Simulation summary

Calculations on In3AlBi4 in R3m with r²SCAN yield a density ρ of 6.783 g cm⁻³, a mean nearest-neighbour (NN) spacing of 2.859 Å, a lattice parameter along the a axis of 4.711 Å, a lattice parameter c of 46.14 Å and an average Bi-site bond length (4 nearest neighbors) of 2.885 Å.
Calculations on Cu3NbSe3Te in R3m with OFR2 yield a V/N of 22.9 A^3/atom.
With vdW-DF3-opt2, we obtain for Ni3Sb in I4/mmm a V/N of 12.7 A^3/atom. In experiments on Ni3Sb (Pmmn), the volume is 13.02 Å³/atom (diffraction).
Calculations on Li2MgGeTe4 in I-4 with GGA-PBEsol (remark: without LO-TO splitting) yield an ω_max(Γ) of 341 1/cm.
Calculations on LiTlZrF6 in P312 (+1.5% isotropic strain within the (0001) plane) with r²SCAN yield a V/N of 17.3 A^3/atom.
Calculations on InHgBi2As2 in Pm with GGA-PBEsol (remark: without LO-TO splitting) yield an ω_max(Γ) of 151 1/cm.
With r²SCAN, we obtain for In6P4SbAs in Cm (+1.5% isotropic strain within the (010) plane) a V/N of 28.2 A^3/atom.
Calculations on Ti3C in Cmcm with HSE06 yield a calculated electronic band gap of 0.00 eV.
Calculations on Mg3ZnO4 in C2/m (-0.75% isotropic strain within the (100) plane) with AM05 yield a calculated electronic band gap of 3.39 eV.
Calculations on Pt4InGa3Ge4 in P-43m with HSE06 yield a calculated electronic band gap of 0.00 eV.
With HSEsol, we obtain for BaN2 in C2/c a DOS within ~0.2 eV of EF of 0.390 states/eV per atom.
Calculations on TiNi4Al5 in P4/mmm with PET-OMat-S (machine-learned potential) yield a frequency of the lowest Γ-point optical mode (negative values denote imaginary frequencies) of 91.82 1/cm.
With HSE06, we obtain for Sc2SiAl in Pmma (cell parameters taken from Sc2GaAl) a calculated electronic band gap of 0.00 eV.
With GGA-PBEsol, we obtain for SrTaNO2 in I4cm a C33 of 215.4 GPa, a C44 of 109.8 GPa, a highest zone-center phonon frequency of the computed cell of 912.8 1/cm, a Poisson's ratio (Hill) of 0.223, an aggregate compressional wave velocity VP of 6.027 km/s and a polycrystalline transverse sound velocity of 3.600 km/s.
With HSE06, we obtain for V4MoAl in P4/mmm a DOS within ~0.2 eV of EF of 0.493 states/eV per atom.
Calculations on D03 Fe3Ga with GGA-PBEsol (remark: without LO-TO splitting) yield an ω_max(Γ) of 286 1/cm.
With r²SCAN, we obtain for CaAgCu4 in F-43m a V/N of 15.0 A^3/atom.
Calculations on MgPd2Al in Fm-3m with GGA-PBEsol (remark: without LO-TO splitting) yield an ω_max(Γ) of 307 1/cm.
Calculations on Ta3Sb in Pm-3m with BEEF-vdW yield a Drude ħω_p (rms average over x, y and z) of 2.370 eV and a mean ρ0 × λ over crystal directions of 40.07 10⁻¹⁶ Ω m².
With PET-OMat-S (machine-learned potential), we obtain for HgZn3SSe3 in Cm (remark: without LO-TO splitting) an ω_max(Γ) of 277 1/cm.
Calculations on CIN in R3m (at p = 1 GPa) with HSE12 yield a calculated minimum vertical band gap of 6.122 eV.
Calculations on Cd5SeTe4 in I-4 with GGA-PBEsol (remark: doubtful) yield a mean κ_lat (T = 300 K) of 4.913 W/(m K), a phonon thermal conductivity κph in the plane normal to c at 300 K of 4.941 W/(m K), a lattice thermal conductivity in the c direction at 300 K of 4.858 W/(m K) and a mean phonon thermal conductivity κph at 300 K, excluding phonon-isotope scattering of 4.965 W/(m K).
With PBEsol+D3, we obtain for BiAlF6 in R-3 (at p = 8 GPa) (remark: without LO-TO splitting) an ω_max(Γ) of 620 1/cm.
Calculations on YFe2Si2 in I4/mmm with HSEsol yield a calculated electronic band gap of 0.00 eV.